Computed values

Compound, Symmetry, Case, measured, Theory, Remark, Result
YAgSe₂, P2₁2₁2₁, "(001) face, 6.8 Å film", -, HSE06, -, average nearest-neighbor distance 2.567 Å; film thickness (nucleus to nucleus) 6.446 Å; shortest interatomic distance d_min 2.484 Å
NiAu₂CuSn₂, Immm, "(100) face, 7.9 Å film", -, PBEsol, -, workfunction 4.67 eV
MnP-type WP, Pnma, "Bi substituting for P, 1 in 16", -, PBEsol, -, substitution energy E_sub 4.32 eV
Ca₂Au₃Ga₄Al, C222, "In_Ga (site 2 of 3), 1 in 12", -, AM05, -, N(E) within ~0.4 eV of EF 0.400 states/eV per atom
Fe₇Co, I4/mmm, -, -, r²SCAN+rVV10, -, N(E) within ~0.4 eV of EF 0.619 states/eV per atom; spin polarisation in the vicinity of the Fermi level -54.39 %; largest local magnetic moment (spin contribution) 2.813 μ_B
Sn₃GeSi₂, Cm, -, -, PET-OMat-S (machine-learned potential), -, θD from elastic constants 274.4 K
scheelite hafnium germanate, -, "Re_Hf, 1 in 10", -, HSE06, doubtful: two programs disagree under PBEsol, substitution energy E_sub 9.30 eV
SnPb₂TeO₄Br₂, Amm2, -, -, PBEsol, -, εs 28.1
Ti₅Te₄, I4/m, "(110) face, 14.3 Å film", -, r²SCAN+SOC, doubtful: it includes the strain energy of another functional's geometry, specific surface energy 0.40 J/m²
CaIn2Bi, P4/mmm, "neutral Ca vacancy, 32-atom cell", -, r²SCAN+SOC, doubtful, N(E) within ~0.4 eV of EF 0.448 states/eV per atom
Sr4AsPClBr, P2/m, -, -, HSE06, -, Hill shear modulus 18.59 GPa; Young's modulus (Voigt–Reuss–Hill average) 46.40 GPa; mixing energy relative to Sr₄P₂ClBr and Sr₄As₂ClBr in the P2/m structure -0.293 meV atom⁻¹; isotropic Poisson ratio (VRH) 0.248; vL (polycrystal) 3.858 km/s; polycrystalline shear wave velocity 2.234 km/s
ordered Hf₀.₅Zr₀.₅Zn₂, F-43m, "Ti_Hf, 1 in 4", -, r²SCAN+rVV10, -, N(E) within ~0.4 eV of EF 0.442 states/eV per atom; spin polarisation in the vicinity of the Fermi level -8.63 %; total spin moment per cell 8.899 μ_B; largest local magnetic moment (spin contribution) 1.502 μ_B
LiSrCuF6, P312, "neutral He interstitial, 27-atom cell", -, DD-RSH-CAM, doubtful, theoretical maximum bandgap in the neighbourhood of the Fermi energy 9.569 eV
Zr₂TiGeO₈, C2/m, "V_O⁰ (next to 1 Ge, 1 Ti and 1 Zr), 36-atom cell", -, DD-r²SCANH, -, theoretical maximum bandgap in the neighbourhood of the Fermi energy 2.804 eV; theoretical E_gap (HOMO-LUMO) 2.804 eV
ordered Mg₀.₅Hg₀.₅S, Pna2₁, "(100) face, 7.1 Å film", -, r²SCAN, -, specific surface energy 0.39 J/m²
Sr2Ca, I4/mmm, "(110) surface, 8.7 Å film", -, HSE06, doubtful: it includes the strain energy of another functional's geometry, specific surface energy 0.36 J/m²
plutonium trihydride, P6₃/mmc, "Hf_Pu, 1 in 6", -, r²SCAN, -, substitution energy E_sub 0.96 eV
Mg₂LaPt₂, Fmmm, -, -, r²SCAN, -, volume 21.1 Å^3/atom
lead diselenide, I4/mcm, -, -, r²SCAN, -, theoretical E_gap (HOMO-LUMO) 0.000 eV
Nb₂MoRu, Fm-3m, "Pb_Mo, 1 in 8", -, rev-vdW-DF2, -, N(E) within ~0.4 eV of EF 0.654 states/eV per atom
ScAl₂Si₂, P-3m1, "Mn_Sc, 16.7% Mn", -, r²SCAN, "doubtful: the k-mesh, or the interpolation on it, may be too coarse", N(E) within ~0.4 eV of EF 0.312 states/eV per atom
Ta₄InC₂P, P-6m2, "P_C⁰, 32-atom cell", -, WC, -, N(E) within ~0.4 eV of EF 0.380 states/eV per atom
Yb₅Cu₂Cd, I4/mcm, -, -, PBEsol, "doubtful: the average over energy may be far from the value at the Fermi level itself, and can even change the other way", N(E) within ~0.4 eV of EF 6.043 states/eV per atom
HfWSi2C4, P3m1, "In substituting for Si (site 1 of 2), 1 in 8", -, PBEsol, -, N(E) within ~0.4 eV of EF 0.356 states/eV per atom
YbHg, Pm-3m, "Lu_Yb, 1 in 16", -, SevenNet-0 (machine-learned potential), -, substitution energy E_sub 0.47 eV
CsAgPSe3, P21/c, "neutral Se vacancy (site 3 of 3), 24-atom cell", "undoped CsAgPSe3 (P21/c): band gap 2.55 eV (powder, 295 K, diffuse reflectance)", rev-vdW-DF2, -, theoretical maximum bandgap in the neighbourhood of the Fermi energy 1.586 eV; theoretical E_gap (HOMO-LUMO) 1.586 eV
Sc₂Ni₆Si, P-3m1, "(0001) face, 5.3 Å film", -, HSE06, doubtful, workfunction 4.48 eV
rubidium silver bismuth chloride, I4/m, "(100) face, 14.6 Å film", -, HSE06, -, "theoretical direct gap Eg,dir 3.479 eV"
ordered Zr₀.₇₅Ti₀.₂₅N, Cmmm, "Nᵢ⁰, 32-atom cell, from the pure elements", -, MS0, doubtful: it includes the strain energy of another functional's geometry, defect formation enthalpy ΔHf 2.66 eV
Hf₅CdSi₄, P4/m, middle pair, -, SCAN+rVV10, -, N(E) within ~0.4 eV of EF 0.390 states/eV per atom
Mg₅Pt₆Al, Immm, "Ni_Pt (13-fold site), 1 in 12", -, r²SCAN, -, N(E) within ~0.4 eV of EF 0.231 states/eV per atom
CoGa₂, Fddd, "(010) face, 4.3 Å film", -, optPBE-vdW, doubtful: it includes the strain energy of another functional's geometry, specific surface energy 1.27 J/m²